Formula	Symmetry	System	Method	Result	lab value
naumannite (Ag<sub>2</sub>Se)	-	substitutional Bi impurity at the Se site (Bi<sub>Se</sub>), 1 in 8	SevenNet-l3i5 (machine-learned potential)	substitution energy E<sub>sub</sub> 0.64 eV	-
CuSnO<sub>2</sub>	P4mm	free-standing 2D crystal, 1 layer	PBE+D3(BJ)	formation enthalpy -0.69 eV atom⁻¹	-
layered hexagonal AlN	P63/mmc	(11-20) surface, 16.5 Å film	RPBE	theoretical smallest direct gap 2.078 eV	AlN (F-43m): smallest direct gap 5.93 eV (film, spectroscopic ellipsometry)
Ti<sub>6</sub>AlSiC<sub>4</sub>	P-6m2	neutral Al vacancy (V<sub>Al</sub>), 48-atom cell	DFT (PBEsol)	N(E) within ~0.4 eV of E<sub>F</sub> 0.399 states/eV per atom	-
Ga<sub>4</sub>Al<sub>2</sub>SbP<sub>2</sub>N<sub>3</sub>	Pm	-	DFT (PBEsol)	P–neighbour distance averaged over the 4 closest atoms 2.330 Å; Sb–neighbour distance averaged over the 4 closest atoms 2.560 Å	-
Ge<sub>3</sub>Si<sub>11</sub>	Cm	neutral Ge vacancy (V<sub>Ge</sub>) (site 3 of 3), 56-atom cell	DFT (PBEsol)	theoretical electronic gap between occupied and empty levels 0.000 eV	-
Hf<sub>2</sub>S<sub>2</sub>SeTe	P3m1	-	optB88-vdW	N(E) within ~0.4 eV of E<sub>F</sub> 0.177 states/eV per atom	-
NaLiCl<sub>2</sub>	R-3m	-	PET-OMAD-S (machine-learned potential)	formation enthalpy -1.84 eV atom⁻¹	-